DFT results

crystal  symmetry  system  theory  computed smallest direct gap [eV]  lab value
ordered Mg0.25Zn0.75O  I-42m  -1.2% (001) biaxial strain  PBE0@PBE  3.836  Mg0.25Zn0.75O (alloy, P63mc): band gap 3.83 eV (film, optical absorption)
magnesium silicon nitride  P3m1  -  B3LYP  3.326  MgSiN2 (Pna21): smallest direct gap 6.35 eV (film, optical transmittance)